C22H14 (P21): calculated and measured properties

Volume. Calculations give 9.17 Å³/atom with r²SCAN+rVV10. Measurements give 9.54 Å³/atom (150 K, diffraction).

Band gap. Calculations give 2.97 eV with DFT-HSE06 and 2.41 eV with r²SCAN+rVV10. Experiment gives 3.2 eV (optical gap, 20 K, transmission EELS).